CsCl-type SiRu [No. 221] by PBEsol → density of states within about 0.2 eV of the Fermi level 0.131 states/eV per atom, Drude plasma energy (mean over directions) 5.748 eV, resistivity times mean free path, ρλ (mean over directions) 17.09 10⁻¹⁶ Ω m²
Ta3Au [Pm-3n], on the lattice of Zr3Au by LDA → density of states within about 0.2 eV of the Fermi level 1.556 states/eV per atom
cubic LiPdIn2 [No. 225] by PBEsol → density of states within about 0.2 eV of the Fermi level 0.262 states/eV per atom, mean Fermi velocity 10.45 10⁵ m/s, shear modulus (Hill average) 32.30 GPa, Young's modulus (Hill average) 85.75 GPa, elastic constant C11 99.84 GPa, elastic constant C12 74.31 GPa
tetragonal diplatinum silicide by r2SCAN → density of states within about 0.2 eV of the Fermi level 0.236 states/eV per atom, mean Fermi velocity 11.17 10⁵ m/s, Drude plasma energy (mean over directions) 7.358 eV, Drude plasma energy (in the basal plane) 6.162 eV, Drude plasma energy (along c) 9.298 eV, resistivity times mean free path, ρλ (mean over directions) 11.01 10⁻¹⁶ Ω m²
cubic Si3NbN4 [No. 221] by LDA → density of states within about 0.2 eV of the Fermi level 0.415 states/eV per atom
A15 Nb3In by PBE → density of states within about 0.2 eV of the Fermi level 1.607 states/eV per atom
cubic Laves phase LuAl2 [Fd-3m] by r2SCAN → density of states within about 0.2 eV of the Fermi level 0.533 states/eV per atom
tetragonal HfTaC2 [No. 129], on the lattice of HfZrC2 by PBE (remark: doubtful) → density of states within about 0.2 eV of the Fermi level 0.305 states/eV per atom
body-centered cubic molybdenum, +4.5% shear strain between [001] and [110] by PBEsol → density of states within about 0.2 eV of the Fermi level 0.622 states/eV per atom, mean Fermi velocity 7.977 10⁵ m/s, Drude plasma energy (mean over directions) 8.807 eV, resistivity times mean free path, ρλ (mean over directions) 5.885 10⁻¹⁶ Ω m², shear stress 5.065 GPa; vs experiment: Mo (Im-3m): product of resistivity and mean free path = 7.7 10⁻¹⁶ Ω m² (film, 295 K, by Fuchs' model, Fuchs-Sondheimer fit of resistivity against thickness); unstrained Mo (Im-3m): plasma energy = 7.2 eV (295 K, Drude fit)
fluorite-type PtGa2, +2% biaxial strain in the (110) plane by PBE → density of states within about 0.2 eV of the Fermi level 0.435 states/eV per atom, mean Fermi velocity 9.286 10⁵ m/s, mean in-plane stress, positive in tension 0.880 GPa
hexagonal Pd2AgSn [No. 187] by LDA → density of states within about 0.2 eV of the Fermi level 0.367 states/eV per atom, mean Fermi velocity 6.601 10⁵ m/s
rocksalt lanthanum monoantimonide [No. 225], -1% biaxial strain in the (001) plane by PBE+D3 (remark: doubtful) → density of states within about 0.2 eV of the Fermi level 0.155 states/eV per atom
tetragonal TaRhCo2 [No. 123] by PBEsol → density of states within about 0.2 eV of the Fermi level 0.829 states/eV per atom, mean Fermi velocity 3.145 10⁵ m/s, shear modulus (Hill average) 154.4 GPa, Young's modulus (Hill average) 391.0 GPa, elastic constant C11 430.1 GPa, elastic constant C12 220.3 GPa
hexagonal CdAuSn [No. 194] by LDA (remark: doubtful) → density of states within about 0.2 eV of the Fermi level 0.354 states/eV per atom
tetragonal CuAl3 [No. 139] by AM05 → density of states within about 0.2 eV of the Fermi level 0.344 states/eV per atom, mean Fermi velocity 12.65 10⁵ m/s
hcp elemental cadmium, at 3 GPa by PBE+D4 → density of states within about 0.2 eV of the Fermi level 0.271 states/eV per atom